Computed values

Hf1 O2 S3 Se1 Zr1, ultrathin sheet by DFT (PBEsol) -> harmonic average of the effective mass of holes over crystal directions 0.344 m_0
Ga1 S1 (P-6m2, No. 187) by revPBE+D3 -> mean atomic volume 22.0 Å^3/atom [experimental value: Ga1 S1 (P63/mmc): volume 21.57 Å³/atom (diffraction)]
Hg1 K1 O2 Rb1 (I4mm, No. 107), +2.4% uniaxial deformation along [001] by DFT (PBEsol) -> mean electronic dielectric constant ε_∞ 3.055, long-wavelength index of refraction (isotropic average) 1.748
HfSnS2Se2 (P3m1) by PET-MAD-S 1.6+D3(BJ) (machine-learned potential) -> mean atomic volume 24.4 Å^3/atom
Zr4S7Se (R3m) by DFT (PBE) (remark: without LO-TO splitting) -> highest Γ-point phonon frequency 315 cm⁻¹
LiCl (P63mc) by WC -> mean atomic volume 20.9 Å^3/atom [experimental value: LiCl (Fm-3m): volume 17.00 Å³/atom (diffraction)]
CuPt-ordered InGaSb2 (R3m, No. 160), +0.75% biaxial strain parallel to (0001) by DFT (r2SCAN) -> lowest zone-center optical phonon frequency (negative if imaginary) 40.68 cm⁻¹
C2 Hf1 Ta1 (R-3m, No. 166), cell parameters taken from TaNbC2 by optB88-vdW -> density of states N(E) averaged over approximately E_F ± 0.2 eV 0.275 states/eV per atom, mean magnitude of the group velocity on the Fermi surface 7.469 10⁵ m/s
Ba1 O6 Sr1 Zr2 (Amm2, No. 38), -0.5% uniaxial deformation along [001] by HSE06@PBE -> theoretical band gap 5.16 eV
Cd1 Ge2 Hg1 Sr4 (R-3m, No. 166) by PET-MAD-S 1.6 (machine-learned potential) -> lowest zone-center optical phonon frequency (negative if imaginary) 38.00 cm⁻¹
Co1 Fe1 (R-3m, No. 166) by DFT (PBEsol) -> density of states N(E) averaged over approximately E_F ± 0.2 eV 1.349 states/eV per atom, mean magnitude of the group velocity on the Fermi surface 2.713 10⁵ m/s, spin polarization P close to the Fermi level -20.73 %, maximum local spin moment 2.255 Bohr magnetons, energy relative to the CsCl-type phase 104.1 meV/atom [experimental value: Fe0.5Co0.5 (B2, Pm-3m): ordered moment 3 μB (for Fe, ordered alloy, approximate value, polarised neutron diffraction)]
Ag2 Cu1 In1 (P3m1, No. 156), +1.5% biaxial strain parallel to (0001) by PET-MAD-S 1.6 (machine-learned potential) -> mean atomic volume 17.7 Å^3/atom
Co1 Rh7 Sm5 Sn15 (Pm, No. 6) by DFT (PBE) -> mean atomic volume 21.7 Å^3/atom
Al2 B1 N3 (P3m1, No. 156) by LAK -> conduction-band effective mass 0.37 m_0
Al1 Cu2 Ir1 (R3m, No. 160), cell parameters taken from AgCu2Al by DFT (r2SCAN) -> density of states N(E) averaged over approximately E_F ± 0.2 eV 0.486 states/eV per atom
Pb1 Sn1 Zn2 (Pm, No. 6), +2% biaxial strain parallel to (001) by LAK -> density of states N(E) averaged over approximately E_F ± 0.2 eV 0.363 states/eV per atom, mean magnitude of the group velocity on the Fermi surface 11.56 10⁵ m/s
TlCuMnO2 (Pnma) by PBE+U -> maximum local spin moment 4.310 Bohr magnetons
InGaSe2 (P-6m2) by PBE+D3(BJ) -> lowest zone-center optical phonon frequency (negative if imaginary) 11.45 cm⁻¹
perovskite MgGeO3, +3% uniaxial deformation along [001] by DFT (PBE) -> theoretical smallest direct gap 2.941 eV [experimental value: unstrained MgGeO3 (Pbca): optical gap 5.68 eV (polycrystal, 295 K, diffuse reflectance)]
Ga3As2Sb (I-4m2) by PBE+D3 -> single-crystal elastic constant C44 44.79 GPa, Hill-averaged Poisson ratio 0.243, empirically estimated Vickers hardness 5.403 GPa, polycrystalline longitudinal sound velocity 4.510 km/s, v_t (polycrystal) 2.626 km/s, elastic Debye temperature θ_D 294.1 K
CsCl-type CsAu, -2% uniaxial deformation along [110] by PET-OMAD-S (machine-learned potential) -> mean atomic volume 35.6 Å^3/atom [experimental value: unstrained CsAu (Pm-3m): volume 38.71 Å³/atom (diffraction)]
Al1 B1 P2 (P3m1, No. 156), -2% biaxial strain parallel to (0001) by SCAN (remark: doubtful) -> conduction-band effective mass 0.39 m_0
Pb1 S1 Sn1 Te1 (Pmm2, No. 25) by SevenNet-l3i5 (machine-learned potential) (remark: without LO-TO splitting) -> highest Γ-point phonon frequency 180 cm⁻¹
Cr2 Mg1 O8 Zn1 (P2, No. 3) by DFT (PBE) -> conduction-band effective mass 1.15 m_0